Calculated properties

According to PBE, Cu3Al5 in Pmm2 (-2.25% uniaxial strain along [001]) (remark: doubtful) has an energy relative to the unstrained structure of 1.352 meV atom⁻¹.
According to PET-OMat-S+D3(BJ) (machine-learned potential), BiTe in P-3m1 has a volume per atom of 34 A^3/atom. Experimentally, it has a volume of 33.89 Å³/atom (diffraction).
At the PBEsol level, Ti₂GeSi in No. 21 shows a density ρ of 5.094 g/cm3, a mean nearest-neighbour distance of 2.503 angstrom, an a of 2.735 angstrom, a unit-cell parameter b of 6.829 angstrom, a lattice parameter c of 6.857 angstrom and an average nearest-neighbor distance at the 6-coordinate Ti site of 2.588 angstrom.
At the GFN1-xTB (tight binding) level, Ga₃PAs₂ in No. 156 (+1.12% shear, axes [11̄00] and [0001]) shows an energy relative to the unstrained structure of 0.255 meV atom⁻¹ and a shear stress σs of 0.317 GPa.
According to optB88-vdW, LiLaRu₂O₆ in No. 44 has a magnetization M of 0.2 μB/atom.
At the PBE level, Sr2HfTiO6 in Fm-3m (+1.6% biaxial strain in the (001) plane) shows a volume per atom of 14 A^3/atom.
At the PBE level, TaNbAsP in No. 25 ((001)-plane biaxial strain: -0.75%) (remark: doubtful) shows a DOS near EF (about ±0.2 eV) of 0.115 states/eV per atom.
According to RPBE, Nb₄Co₇Cu in No. 10 has a DOS near EF (about ±0.4 eV) of 1.512 states/eV per atom.
According to PBE+D3(BJ), CdSiN₂ in No. 160 has a volume per atom of 12 A^3/atom.
According to LDA, a two-dimensional (2D) nanosheet of HfZrSe₄ (uniaxial strain of +3% parallel to the shortest primitive vector, no Poisson relaxation) has an electron effective mass m* of 0.29 m_e.
At the PBE0 level, CdI2-type nickel dioxide ((0001) in-plane biaxial strain of +1%, no out-of-plane cell relaxation) shows a computed energy band gap of 2.9 eV.
At the PBE level, monoclinic tungsten trioxide in No. 14 ((001)-plane biaxial strain: +0.8%) shows a volume per atom of 14 A^3/atom. Experiment gives unstrained WO3 (P21/c) a volume of 13.22 Å³/atom (diffraction).
At the GW (G0W0 from PBE) level, La₂O₃ (lanthanum oxide) in No. 164 ((101̄0)-plane biaxial strain: +2.4%) shows a computed Eg^dir of 5.472 eV. Experimentally, La2O3 (C-form, Ia-3) has an optical gap of 5.6 eV (film, onset of strong absorption, UV absorption edge).
At the SevenNet-0+D3(BJ) (machine-learned potential) level, LiInO₂ (lithium indium oxide) in No. 92 shows a modulus of rigidity (Hill average) of 21.72 GPa, a Hill-averaged Young's modulus of 58.83 GPa, an elastic constant C11 of 81.02 GPa, an elastic constant C12 of 61.03 GPa, an elastic constant C13 of 53.34 GPa and an elastic constant C33 of 110.9 GPa.
At the r2SCAN level, Co₃NiFe₄ in No. 229 shows a DOS near EF (about ±0.2 eV) of 0.788 states/eV per atom, a spin polarisation near the Fermi level of -65.44 % and a max. atomic spin moment ms of 3.098 μ_B.
At the PBE level, Mo₂Si₅C₇ in No. 160 (at a pressure of 2 GPa) shows a DOS near EF (about ±0.4 eV) of 0.264 states/eV per atom.
At the r2SCAN level, rutile hafnium oxide in No. 136 shows a volume per atom of 13 A^3/atom. In experiments on HfO2 (P21/c), the volume is 11.53 Å³/atom (diffraction).
According to SevenNet-l3i5 (machine-learned potential), Ba₃SrZr₂O₈ in No. 38 (ε = +3% along [001], all other strain components zero) has an energy relative to the unstrained structure of 8.226 meV atom⁻¹ and a σ (uniaxial, tension positive) of 4.766 GPa.
At the PBEsol level, FePdAs₂Se₂ in No. 4 (+1.5% shear, axes [100] and [010]) shows an energy relative to the unstrained structure of 0.814 meV atom⁻¹ and a shear stress σs of 1.043 GPa.
According to SevenNet-l3i5 (machine-learned potential), In3GaN3As in Amm2 (+4.5% shear strain between [001] and [100]) has an energy relative to the unstrained structure of 5.008 meV atom⁻¹ and a shear stress σs of 2.006 GPa.
According to PBEsol, α′-CoFe has a magnetization M of 2.3 μB/atom. As measured, it has a saturation moment per atom of 2.42 μB (magnetization).
According to PET-OMAD-S (machine-learned potential), NbSi₃C₄ in No. 156 has a volume per atom of 11 A^3/atom.
According to PBE0, ZnSe (zinc selenide) in No. 129 has a computed energy band gap of 3.0 eV. In experiments on ZnSe (F-43m), the band gap is 2.6 eV (0 K).
At the LDA level, MgHgS₂ in No. 160 (uniaxially strained by -2.4% along [112̄0]) shows a mean transverse strain ε_trans of 0.897 %.